First-principles data

| Crystal | Space group | System | Method | Remark | Result | experiment |
|---|---|---|---|---|---|---|
| In5 P4 Sb1 | Imm2 | - | HSE | - | calculated smallest direct gap 0.633 eV | - |
| VRuO4 | Cmmm | - | GGA-PBEsol | - | elastic Debye temperature 676.0 K | - |
| Ca1 Mn1 Pt1 Si2 | I$\bar{4}$m2 | - | HSE | - | volume 17.6 Å³ per atom | - |
| Ba1 Bi2 Pd1 | Cmcm | - | optPBE-vdW | - | density of states within about 0.2 eV of the Fermi level 0.408 states/eV per atom | - |
| Br2 Cl4 Cs2 S1 | I4/mmm | - | GGA-PBEsol | - | mean electronic relative permittivity 3.929; long-wavelength refractive index (mean over directions) 1.982; birefringence (extraordinary less ordinary index) 0.123 | - |
| Ge1 Sn1 | C2/m | at 2 GPa | r²SCAN | - | lowest optical phonon at the zone centre (negative if imaginary) 42.50 cm⁻¹ | - |
| layered LiRhO$_2$ | - | - | RPA@r²SCAN | - | formation energy -1.41 eV per atom | - |
| ScGa2N3 | Imm2 | on the lattice of ScIn2N3 | mTASK | - | calculated smallest direct gap 2.549 eV | - |
| Ba2AuO2Br | R-3m | - | GGA-PBEsol | - | elastic constant C33 65.38 GPa; elastic constant C44 11.99 GPa; Poisson's ratio (Hill average) 0.362; longitudinal speed of sound in a polycrystal 3.224 km/s; transverse speed of sound in a polycrystal 1.501 km/s; elastic Debye temperature 169.4 K | - |
| Li1 S1 Sc1 Se1 | Cc | - | HSE | - | density 2.744 g/cm³; mean distance to the nearest neighbour 2.484 Å; lattice constant a 8.261 Å; lattice constant b 8.262 Å; lattice constant c 7.093 Å; β of the conventional cell 125.4 ° | - |
| Cu1 La1 Si1 | I$\bar{4}$m2 | - | GGA-PBEsol | - | density of states within about 0.2 eV of the Fermi level 0.789 states/eV per atom; Drude plasma energy (mean over directions) 2.745 eV; Drude plasma energy (in the basal plane) 2.937 eV; Drude plasma energy (along c) 2.316 eV; resistivity times mean free path, ρλ (mean over directions) 18.98 10⁻¹⁶ Ω m²; resistivity times mean free path, ρλ (in the basal plane) 16.77 10⁻¹⁶ Ω m² | - |
| Cd5 Mg2 S1 Te6 | R3m | +2.4% biaxial strain in the (0001) plane | HSE | - | strain normal to the (0001) plane -1.824 % | - |
| S1 Se3 Si1 Sn1 | Cm | - | HISS | - | calculated band gap 1.31 eV | - |
| Cu1 Ni1 Sn4 | P4/mmm | +3.6% shear strain between [110] and [001] | HSE | - | calculated band gap 0.00 eV | - |
| In1 Nb3 | P4/mmm | - | rev-vdW-DF2 | - | calculated band gap 0.00 eV | In1 Nb3 (Pm-3n): band gap = 0 eV (a metal, no gap) |
| Pr2Sn2O5S2 | I4/mmm | on the lattice of Pr2Ti2O5S2 | HISS | - | net magnetic moment 0.36 μB per atom | - |
| As2 B4 P1 Sb1 | Pmm2 | +1% biaxial strain in the (100) plane | GGA-PBEsol | - | volume 14.3 Å³ per atom | - |
| Fe1 Mn1 Zn4 | P4/mmm | - | HSE | - | calculated band gap 0.00 eV | - |
| Mg1 O1 Zr3 | Pm$\bar{3}$m | - | LDA | - | calculated band gap 0.00 eV | - |
| Au2AgZn | P4/mmm | at 6 GPa | PET-MAD-S 1.6 (machine-learned potential) | without LO-TO splitting | highest zone-center phonon frequency 188 cm⁻¹ | - |
| Ag1 Al1 Mo1 Ti1 | Pmmm | - | GGA-PBEsol | without LO-TO splitting | highest zone-center phonon frequency 305 cm⁻¹ | - |
| Ge2 N8 Pb1 Si3 | R$\bar{3}$m | - | LDA | - | lowest optical phonon at the zone centre (negative if imaginary) 135.0 cm⁻¹ | - |
| Cs1 La2 Na1 Te4 | P2/m | - | vdW-DF3-opt2 | doubtful | mean electron effective mass 0.55 electron masses | - |
| Al2 As1 Ti6 | P$\bar{6}$2m | - | PET-OMAD-S (machine-learned potential) | - | elastic constant C44 74.61 GPa; Poisson's ratio (Hill average) 0.283; longitudinal speed of sound in a polycrystal 6.388 km/s; transverse speed of sound in a polycrystal 3.516 km/s; elastic Debye temperature 460.4 K | - |
| Cu4 W1 | C2/m | - | r²SCAN | - | volume 12.7 Å³ per atom | - |
| Au1 Lu1 S1 Te1 | R$\bar{3}$m | - | MS-B86bl | - | calculated band gap 0.00 eV | - |
| 1T-vanadium(IV) selenide | - | +1% uniaxial strain along [0001] | HSE12s | - | net magnetic moment 0.45 μB per atom | - |
| hafnium zirconate | Pc | - | HSE | doubtful: it includes the strain energy of another functional's geometry | energy of mixing from HfO2 and ZrO2 in the P21/c structure 0.957 meV/atom | - |
| Ti3Pd3GeSi2 | P-62m | - | GGA-PBEsol | - | volume 14.8 Å³ per atom | - |
| Cd2ZnSe2Te | P3m1 | - | PET-MAD-S 1.6 (machine-learned potential) | - | formation energy -0.72 eV per atom | - |
| Ga1 Pt4 Sn1 | P4/mmm | - | GGA-PBEsol | - | formation energy -0.39 eV per atom | - |
| SrSnO3 | R-3 | - | GGA-PBEsol | - | volume 14.6 Å³ per atom | SrSnO3 (Pnma): volume = 13.13 Å³/atom (diffraction) |